Compound, Space group, System, Theory, Remark, Result, experiment
AlAsSiS, "P3m1, No. 156", "2D slab, 1 layer thick", HSEsol, doubtful, ionization potential 6.26 eV, -
Ba4PdAu, "C2/c, No. 15", "(001) face, t_film = 12.7 Å", HISS, -, calculated band gap 0.00 eV, -
Ge2STe, R3m, "neutral Ge interstitial, 28-atom cell, from the pure elements", r2SCAN meta-GGA, doubtful: it includes the strain energy of another functional's geometry, formation energy 2.47 eV, -
V2IrC, P63/mmc, -, r2SCAN meta-GGA, -, lattice constant a 2.840 Å; lattice constant c 13.04 Å, -
In3AlN3As, Pm, -, r2SCAN meta-GGA, -, density of states within about 0.4 eV of the Fermi level 0.136 states/eV per atom, -
LaPdAl11, P-1, -, DFT-LDA, -, density of states within about 0.4 eV of the Fermi level 0.434 states/eV per atom, -
rhombohedral indium monoselenide, -, "Si_Se center (site 2 of 2), 1 out of 14", HSE06 hybrid DFT, -, calculated widest gap near the Fermi level 0.704 eV; calculated gap between filled and empty levels 0.704 eV, "undoped InSe (rhombohedral, R3m): band gap = 1.32 eV (indirect)"
Ag2AlAsS4, "P1, No. 1", "He_i⁰ center, 32-atom host supercell", r2SCAN meta-GGA, -, largest shift of a host atom 1.304 Å, -
V4Mo5, "I4/mmm, No. 139", "(110) face, t_film = 12.9 Å", vdW-DF-cx, -, density of states within about 0.2 eV of the Fermi level 0.781 states/eV per atom, -
WRh3, P63/mmc, "Ru substituting for Rh, 1 in 18", PET-OMat-S (machine-learned potential), -, substitution energy 0.19 eV, -
Rh5Zn, P4/mmm, "(101) surface, 10.5 Å film", r2SCAN+D3(BJ)-ATM, -, surface energy 2.58 J/m², -
cation-ordered wurtzite Zn3WN4, -, "Mo_W center, 1 out of 4", HSE06 hybrid DFT, -, calculated widest gap near the Fermi level 3.682 eV; calculated gap between filled and empty levels 3.682 eV, "undoped Zn3WN4 (Pmn21): band gap = 4.0 eV (powder, diffuse reflectance)"